First-principles data

Compound  Symmetry  Case  Method  Remark  Result  experiment
trigonal ZrPtS3Te  #156  -1% biaxial strain in the (0001) plane  r2SCAN+D3(BJ)  -  lowest optical phonon at the zone centre (negative if imaginary) 27.87 cm⁻¹  -
monoclinic Ga2Se3  -  +0.8% biaxial strain in the (001) plane  DFT-PBEsol  -  energy relative to the unstrained cell 0.724 meV/atom; mean in-plane stress, positive in tension 0.582 GPa  -
tetragonal MgBeGe2As4  #82  -  DFT-r2SCAN  -  volume 22.2 Å³/atom  -
monoclinic LaHgHfSb3  #11  -  DFT-HSE06  -  formation energy -0.69 eV/atom  -
rhombohedral HgGa4Sb4S  #160  -  PET-OMat-S (machine-learned potential)  -  lowest optical phonon at the zone centre (negative if imaginary) 21.12 cm⁻¹  -
tetragonal BaPt2Ga2  #139  -  DFT-PBEsol  -  bulk modulus 92 GPa  -
monoclinic In2AlGaAs2Sb2  #6  -1.5% biaxial strain in the (001) plane  r2SCAN+D4  -  calculated band gap 0.19 eV  -
orthorhombic TiFe2Co2Au  #44  +2% biaxial strain in the (001) plane  MVS  doubtful  density of states within about 0.2 eV of the Fermi level 0.643 states/eV per atom; spin polarisation near the Fermi level -30.86 %; largest spin moment on one atom 2.833 μB  -
Nb8Tl  Fmmm  on the lattice of Nb8Al  DFT-r2SCAN  -  lowest optical phonon at the zone centre (negative if imaginary) 74.45 cm⁻¹  -
cubic ordered Mg0.25Zn0.75Te  #215  -  evGW0@r2SCAN  -  calculated smallest direct gap 2.698 eV  Mg0.25Zn0.75Te (alloy, F-43m): band gap 2.4 eV (UV-vis-NIR transmittance)
TiSnSe4  P-3m1  -  optB86b-vdW  -  formation energy -0.72 eV/atom  -
rhombohedral YMn2Cd  #160  -  MACE-MPA-0 (machine-learned potential)  -  shear modulus (Hill average) 32.24 GPa; Young's modulus (Hill average) 84.00 GPa; elastic constant C11 112.8 GPa; elastic constant C12 54.31 GPa; elastic constant C13 55.05 GPa; elastic constant C33 88.49 GPa  -
tetragonal Li2ScGaTe4  #82  -  DFT-HSE06  doubtful: it includes the strain energy of another functional's geometry  formation energy -0.96 eV/atom  -
triclinic CdTlF6  #2  -  rVV10  doubtful: it relaxed to a cell whose proportions differ from the given one's by over 8%  volume 15.4 Å³/atom  -
monoclinic Ba4Tl3InP4  #8  -  r2SCAN+D4  doubtful: it includes the strain energy of another functional's geometry  formation energy -0.82 eV/atom  -
rhombohedral SrAg4Sb2  #166  -  DFT-PBEsol  -  formation energy -0.32 eV/atom  -